compound  symmetry  system  functional  remark  result  expt.
SnGe3  P-3m1  -  PBEsol  -  calculated band gap 0.00 eV  -
BiSbSe₂Te  -  neutral vacant Se site (Va_Se) (next to 2 Bi and 1 Sb) in a sheet, 20-atom supercell  HSE06@PBE  -  E_vac − E_VBM 5.04 eV  -
monoclinic Bi₂Sb₂Se₃Te₃  C2/m  -  PBE+D3(BJ)  -  avg. interlayer spacing 9.671 Å  -
orthorhombic Mg₂CdZn₂Te₅(010)  Imm2  4.4-Å-thick slab  LDA  -  conduction band minimum below the vacuum level 3.47 eV  -
hexagonal Ca₂SbBr(11-20)  P-6m2  5.3-Å-thick slab  SCAN  doubtful: it includes the strain energy of another functional's geometry  surface energy per unit area 0.33 J/m^2  -
zinc-blende AlP  F-43m  neutral P-on-Al antisite, 32-atom cell, Al-rich  PBEsol  doubtful  formation energy 4.04 eV  -
orthorhombic WMoSe₄  Pmma  isolated sheet, thickness of 2 layers  r²SCAN+D3(BJ)  -  harmonic average of the effective mass of holes over crystal directions 1.284 m_0  -
boron phosphide (BP)  -  isolated sheet  PBEsol  -  average in-plane Young's modulus of the sheet 136.1 N/m  -
Se5S  C2  neutral S-on-Se antisite (site 2 of 3), 36-atom cell, Se-rich  PBE+D3(BJ)  -  formation energy 0.01 eV  -
trigonal NiCuAl  P3m1  Cd replacing Cu (Cd_Cu), x_Cd = 25%  PBEsol  -  density of states within about 0.4 eV of the Fermi energy 0.580 states/eV per atom  -
Ti2N2O  Cmc21  (110) surface, 20.5 Å film  PBE  doubtful: it includes the strain energy of another functional's geometry  surface energy per unit area 1.13 J/m^2  -
rhombohedral LaYAl₂O₆  R32  neutral Al-on-La antisite defect (Al_La), 40-atom supercell  HSE06@PBE  -  calculated largest spacing between adjacent energy levels near the Fermi level 6.202 eV; calculated highest occupied to lowest unoccupied eigenvalue gap 6.202 eV  -
monoclinic Nb₅VN₃(010)  Cm  4.6-Å-thick slab  PBE  -  workfunction 3.46 eV  -
trigonal InGaAsSb(11-20)  P3m1  4.3-Å-thick slab  LDA  -  calculated band gap 1.33 eV  -
CuO  P42/mmc  (101) surface, 7.7 Å film  PET-OMat-S (machine-learned potential)  -  surface energy per unit area 0.67 J/m^2  -
tetragonal Cs₂InAlBr₄Cl₂  I4/mmm  -  PBEsol  -  D_calc 4.020 g cm⁻³; mean nearest-neighbour (NN) spacing 2.772 Å; lattice constant a 7.901 Å; unit-cell parameter c 10.56 Å; mean nearest-neighbour distance of Br 2.531 Å; mean nearest-neighbour distance of Cl 2.305 Å  -
BAs  P-6m2  sheet, 2 layers  rev-vdW-DF2  doubtful  E_vac − E_VBM 5.17 eV  -
SiO2  P6422  -  r²SCAN  -  calculated band gap 6.14 eV  SiO2 (amorphous): band gap 9.1 eV
YNbO4  P2/c  -  PBE  -  E_f -3.20 eV/atom  -
orthorhombic CoNiRu(010)  Imm2  3.5-Å-thick slab  PET-OMat-S (machine-learned potential)  -  surface energy per unit area 2.54 J/m^2  -
hexagonal WSeTe  P6₃mc  (0001) biaxial strain, ε_∥ = -1.5%  r²SCAN+rVV10  -  calculated largest spacing between adjacent energy levels near the Fermi level 0.839 eV; calculated highest occupied to lowest unoccupied eigenvalue gap 0.839 eV  -
rhombohedral bismuth telluride (Bi₂Te₃)  R-3m  isolated sheet, thickness of 2 layers  optB86b-vdW  -  calculated smallest valence-to-conduction band gap at the same k-point 0.575 eV  bulk Bi2Te3 (R-3m): smallest direct gap 0.18 eV
rhombohedral SnGeSi₃  R3m  Sb replacing Si (Sb_Si) (site 2 of 6), substitution level 1/18  rev-vdW-DF2  -  density of states within about 0.4 eV of the Fermi energy 0.135 states/eV per atom  -
trigonal MgCdZn₂O₄  P3m1  -  PBEsol+D3(BJ)  -  harmonic average of the effective mass of holes over crystal directions 0.668 m_0  -
hexagonal Pt₆Au₅Zn  P-6m2  Ag replacing Au (Ag_Au) (site 2 of 3), x_Ag = 20%  PBEsol  -  lattice constant a 2.779 Å; unit-cell parameter c 27.99 Å; average of the 12 shortest interatomic distances from the doping site 2.814 Å; volume change per atom -0.314 %  -
MgHgZn2O4  P3m1  -  MACE-MPA-0 (machine-learned potential)  -  E_f -1.52 eV/atom  -
zircon lutetium orthovanadate(110)  -  10.0-Å-thick slab  PBE  -  calculated smallest valence-to-conduction band gap at the same k-point 2.674 eV  bulk LuVO4 (I41/amd): band gap 3.87 eV (luminescence excitation spectra)
trigonal SrPb₂F₆  P-3m1  -  PBE  doubtful  harmonic average of the effective mass of holes over crystal directions 4.919 m_0  -
Se2S  C2  -  MACE-MPA-0+D3(BJ) (machine-learned potential)  doubtful: it relaxed to a cell whose proportions differ from the given one's by over 8%  atomic volume 27.8 Å³ per atom  -
beta-beryllium oxide(001)  -  8.1-Å-thick slab  r²SCAN  -  E_vac − E_VBM 7.31 eV  -
zinc-blende SiGe  -  neutral interstitial H atom (Hᵢ), 54-atom host supercell, Ge-rich regime  PBE  -  formation energy 1.49 eV  -
rhombohedral GaAl₂InO₆  R3  -  vdW-DF-cx  -  E_f -2.47 eV/atom  -